{"formula": "BaCaMn2O6", "sg": "Fm-3m, #225", "xc": "PET-OMat-S (machine-learned potential)", "remark": "not the ground state; without LO-TO splitting", "highest-frequency Γ mode without LO–TO splitting [cm⁻¹]": 576}
{"formula": "InGaSb2", "sg": "P3m1, #156", "xc": "PBEsol", "remark": "without LO-TO splitting", "highest-frequency Γ mode without LO–TO splitting [cm⁻¹]": 207}
{"formula": "ε-gallium selenide", "xc": "PBE+D3(BJ)", "remark": "without LO-TO splitting", "highest-frequency Γ mode without LO–TO splitting [cm⁻¹]": 302, "lab value": "highest zone-centre phonon 308.5 cm⁻¹ (hexagonal layered, epsilon or beta polytype, single crystal, Raman scattering)"}
{"formula": "carbon (C)", "sg": "Fd-3m, #227", "case": "biaxial ε∥ = +0.5%, (111) plane", "xc": "r2SCAN+D3(BJ)", "remark": "without LO-TO splitting", "highest-frequency Γ mode without LO–TO splitting [cm⁻¹]": 1329, "lab value": "unstrained C (diamond, Fd-3m): highest zone-centre phonon 1332 cm⁻¹ (single crystal, T2g, Raman)"}
{"formula": "ScInN2", "sg": "P4/mmm, #123", "case": "+3% axial strain in the [001] direction", "xc": "PBE+D3(BJ)-ATM", "remark": "without LO-TO splitting", "highest-frequency Γ mode without LO–TO splitting [cm⁻¹]": 461}
{"formula": "TaSi2C3", "sg": "P3m1, #156", "xc": "PET-OMat-S (machine-learned potential)", "remark": "without LO-TO splitting", "highest-frequency Γ mode without LO–TO splitting [cm⁻¹]": 806}
{"formula": "SnSi3", "sg": "R-3m, #166", "case": "lattice fixed to that of GeSi3", "xc": "PBEsol", "remark": "without LO-TO splitting", "highest-frequency Γ mode without LO–TO splitting [cm⁻¹]": 554}
{"formula": "In5GaAs6", "sg": "P-4m2, #115", "xc": "PBEsol", "remark": "without LO-TO splitting", "highest-frequency Γ mode without LO–TO splitting [cm⁻¹]": 239}
{"formula": "PtPdNi2", "sg": "P4mm, #99", "xc": "EAM (force field)", "remark": "without LO-TO splitting", "highest-frequency Γ mode without LO–TO splitting [cm⁻¹]": 271}
{"formula": "brookite titanium dioxide", "xc": "r2SCAN", "remark": "without LO-TO splitting", "highest-frequency Γ mode without LO–TO splitting [cm⁻¹]": 860, "lab value": "TiO2 (rutile, P42/mnm): highest zone-centre phonon 826 cm⁻¹ (Raman)"}
{"formula": "RuCuAl", "sg": "F-43m", "case": "+3% biaxial strain in the (111) plane, other dimensions held", "xc": "PBE", "remark": "without LO-TO splitting", "highest-frequency Γ mode without LO–TO splitting [cm⁻¹]": 248}
{"formula": "anti-Ruddlesden–Popper Ca4As2O", "sg": "I4/mmm, #139", "case": "-1% axial strain in the [001] direction", "xc": "PBEsol", "remark": "without LO-TO splitting", "highest-frequency Γ mode without LO–TO splitting [cm⁻¹]": 427}
{"formula": "HfTiTaN3", "sg": "P3m1, #156", "xc": "PET-OMAD-S (machine-learned potential)", "remark": "without LO-TO splitting", "highest-frequency Γ mode without LO–TO splitting [cm⁻¹]": 584}
{"formula": "Ca2TiPbO6", "sg": "Fm-3m, #225", "xc": "PBE", "remark": "without LO-TO splitting", "highest-frequency Γ mode without LO–TO splitting [cm⁻¹]": 804}
{"formula": "ZrTa2C3", "sg": "P-3m1, #164", "case": "+0.8% axial strain in the [0001] direction", "xc": "PET-OMAD-S (machine-learned potential)", "remark": "without LO-TO splitting", "highest-frequency Γ mode without LO–TO splitting [cm⁻¹]": 671}
{"formula": "LiTlSnP2", "sg": "P-4m2, #115", "xc": "MACE-MPA-0 (machine-learned potential)", "remark": "without LO-TO splitting", "highest-frequency Γ mode without LO–TO splitting [cm⁻¹]": 273}
{"formula": "PtS", "sg": "P42/mmc", "xc": "PET-OMat-S (machine-learned potential)", "remark": "without LO-TO splitting", "highest-frequency Γ mode without LO–TO splitting [cm⁻¹]": 450}
{"formula": "hcp Cd", "sg": "P63/mmc", "xc": "PBEsol", "remark": "without LO-TO splitting", "highest-frequency Γ mode without LO–TO splitting [cm⁻¹]": 95}
{"formula": "NbMo3As4", "sg": "Pm, #6", "xc": "PET-MAD-S 1.6 (machine-learned potential)", "remark": "without LO-TO splitting", "highest-frequency Γ mode without LO–TO splitting [cm⁻¹]": 277}
{"formula": "GaAlP2", "sg": "P3m1, #156", "case": "-1.5% axial strain in the [0001] direction", "xc": "LDA", "remark": "without LO-TO splitting", "highest-frequency Γ mode without LO–TO splitting [cm⁻¹]": 447}
{"formula": "GeSi5C5Sn", "sg": "P3m1, #156", "xc": "SevenNet-l3i5 (machine-learned potential)", "remark": "without LO-TO splitting", "highest-frequency Γ mode without LO–TO splitting [cm⁻¹]": 843}
{"formula": "magnesium hafnate (MgHfO3)", "sg": "R3c, #161", "xc": "PBE", "remark": "without LO-TO splitting", "highest-frequency Γ mode without LO–TO splitting [cm⁻¹]": 743}
{"formula": "GaAl2PAs2", "sg": "P3m1", "case": "+0.75% biaxial strain in the (0001) plane", "xc": "PBE", "remark": "without LO-TO splitting", "highest-frequency Γ mode without LO–TO splitting [cm⁻¹]": 417}
{"formula": "SnSi5", "sg": "P3m1, #156", "xc": "PBE", "remark": "without LO-TO splitting", "highest-frequency Γ mode without LO–TO splitting [cm⁻¹]": 477}
{"formula": "L1₂-ordered Pt3Ag", "xc": "EAM (force field)", "remark": "without LO-TO splitting", "highest-frequency Γ mode without LO–TO splitting [cm⁻¹]": 188}
{"formula": "CdZnO2", "sg": "P3m1, #156", "case": "-2% axial strain in the [0001] direction", "xc": "SevenNet-l3i5 (machine-learned potential)", "remark": "without LO-TO splitting", "highest-frequency Γ mode without LO–TO splitting [cm⁻¹]": 525}
{"formula": "MgTiO3", "sg": "C2/m", "xc": "MACE-MPA-0+D3(BJ) (machine-learned potential)", "remark": "without LO-TO splitting", "highest-frequency Γ mode without LO–TO splitting [cm⁻¹]": 847, "lab value": "MgTiO3 (R-3): highest zone-centre phonon 714 cm⁻¹ (powder, 293 K, Raman spectroscopy)"}
{"formula": "Na2Au2TeSe", "sg": "P4mm", "case": "at 1.5 GPa", "xc": "r2SCAN", "remark": "without LO-TO splitting", "highest-frequency Γ mode without LO–TO splitting [cm⁻¹]": 182}
{"formula": "zinc-blende GaP", "sg": "F-43m", "case": "-2% uniaxial strain along [110]", "xc": "GFN1-xTB (tight binding)", "remark": "without LO-TO splitting", "highest-frequency Γ mode without LO–TO splitting [cm⁻¹]": 312, "lab value": "unstrained GaP (F-43m): highest zone-centre phonon 366 cm⁻¹ (300 K, infrared reflectivity)"}
{"formula": "MgGa2GeN4", "sg": "Pmm2, #25", "case": "biaxial ε∥ = +2%, (001) plane", "xc": "PBEsol", "remark": "without LO-TO splitting", "highest-frequency Γ mode without LO–TO splitting [cm⁻¹]": 743}
{"formula": "RhCo", "sg": "P3m1, #156", "xc": "PBEsol", "remark": "without LO-TO splitting", "highest-frequency Γ mode without LO–TO splitting [cm⁻¹]": 295}
{"formula": "MgZnO2", "sg": "P3m1, #156", "case": "+2% (10-10) biaxial strain, out-of-plane dimension fixed", "xc": "PBE", "remark": "without LO-TO splitting", "highest-frequency Γ mode without LO–TO splitting [cm⁻¹]": 493}